First-principles data

Formula & Space group & System & Method & Remark & Result & observed \\
\hline
GeSi$_{3}$ & P3m1, trigonal & -2% biaxial strain in the (10-10) plane & PBE & - & unit-cell parameter c 6.316 Å; density ρ 3.160 g/cm3; mean nearest-neighbor separation 2.358 Å; minimum first-shell distance around Si 2.347 Å; distance from silicon to the furthest atom in its first coordination sphere 2.404 Å; lattice strain perpendicular to the (10$\bar{1}$0) planes 0.938 % & - \\
SiO$_{2}$ & Fd$\bar{3}$m, cubic & - & Vashishta (force field) & - & volume 17.3 Å³ per atom & volume 15.04 Å³/atom (diffraction) \\
Al5As4Sb & I-4m2 & - & PBEsol & - & length of lattice vector a 4.091 Å; unit-cell parameter c 28.82 Å; density ρ 3.830 g/cm3; mean nearest-neighbor separation 2.489 Å; minimum first-shell distance around Al 2.474 Å; distance from aluminum to the furthest atom in its first coordination sphere 2.616 Å & - \\
Sb2Se2Te & R3m & on the lattice of Ga2Se2Te & r2SCAN+rVV10 & - & average DOS within approximately ±0.2 eV of the Fermi level 0.184 states/eV per atom & - \\
Sr2TiN2I2 & I4/mmm & - & LAK & - & calculated energy band gap 0.55 eV & - \\
3C-SiC & F-43m & +4.5% shear strain between [001] and [110] & HSE06@PBE & - & calculated E$_{g}$^dir 5.400 eV & unstrained SiC (3C, F-43m): smallest direct gap 6.0 eV (298 K) \\
Sr$_{2}$HfSnO$_{6}$ & I4/m, tetragonal & - & PBE0 & - & calculated energy band gap 6.69 eV & - \\
La$_{2}$YTiO$_{6}$ & P3m1, trigonal & - & SevenNet-l3i5 (machine-learned potential) & - & lowest ω$_{opt}$(Γ) (< 0 if imaginary) -107.5 cm-1 & - \\
ZrTi$_{3}$Si$_{4}$ & Pm, monoclinic & - & LDA & - & ΔH$_{f}$ -0.87 eV atom⁻¹ & - \\
K$_{5}$NaS$_{3}$ & P$\bar{6}$2m, hexagonal & - & PBE & - & calculated E$_{g}$^dir 1.423 eV & - \\
Ga5AlP6 & R3 & - & PBE & - & m$_{e}$* 0.17 m0 & - \\
Zn$_{4}$S$_{2}$SeTe & Pmm2, orthorhombic & -1% biaxial strain in the (010) plane & TPSS & doubtful & harmonic mean of the directional hole effective masses 0.307 m0 & - \\
Ba$_{2}$SrSi$_{6}$ & P$\bar{3}$m1, trigonal & - & LDA & doubtful: it includes the strain energy of another functional's geometry & ΔH$_{f}$ -0.44 eV atom⁻¹ & - \\
GeZr$_{2}$SiO$_{8}$ & Cmm2, orthorhombic & on the lattice of HfZr2SiO8 & PBE+U & - & m$_{e}$* 0.57 m0 & - \\
TiTaC$_{2}$ & R$\bar{3}$m, rhombohedral & - & PBEsol & - & average DOS within approximately ±0.2 eV of the Fermi level 0.294 states/eV per atom & - \\
TiW & P2$_{1}$/m, monoclinic & - & PBEsol & - & lowest ω$_{opt}$(Γ) (< 0 if imaginary) 130.6 cm-1 & - \\
Ag$_{2}$CeAs$_{2}$ & P$\bar{3}$m1, trigonal & - & PBEsol & doubtful: it includes the strain energy of another functional's geometry & ΔH$_{f}$ -0.56 eV atom⁻¹ & - \\
rocksalt AlAs & Fm$\bar{3}$m, cubic & - & GFN1-xTB (tight binding) & - & volume 16.6 Å³ per atom & AlAs (F-43m): volume 22.67 Å³/atom (diffraction) \\
matlockite-type PbFBr & - & - & r2SCAN & - & mean nearest-neighbor separation 2.766 Å & - \\
YHf2Zr & Pmm2 & +2.4% uniaxial strain along [001] & r2SCAN & without LO-TO splitting & top zone-centre optical mode 167 cm-1 & - \\
Sn$_{3}$GeSi$_{8}$ & Cm, monoclinic & - & PET-OMAD-S (machine-learned potential) & - & ΔH$_{f}$ 0.11 eV atom⁻¹ & - \\
W$_{2}$Mo$_{3}$ & C2/m, monoclinic & +1.5% uniaxial strain along [100] & EAM (force field) & - & strain-induced change in total energy 4.028 meV/atom; σ$_{uniaxial}$ (tensile > 0) 5.420 GPa & - \\
ErBi2O4Cl & P4/mmm & - & MACE-MPA-0 (machine-learned potential) & - & Voigt–Reuss–Hill shear modulus 30.77 GPa; Young's modulus (Voigt–Reuss–Hill average) 80.41 GPa; elastic stiffness constant C$_{11}$ 165.5 GPa; elastic stiffness constant C$_{12}$ 86.18 GPa; elastic stiffness constant C$_{13}$ 33.31 GPa; elastic stiffness constant C$_{33}$ 70.70 GPa & - \\
PbMgSSe & P4/mmm & - & PBE & - & volume 24.8 Å³ per atom & - \\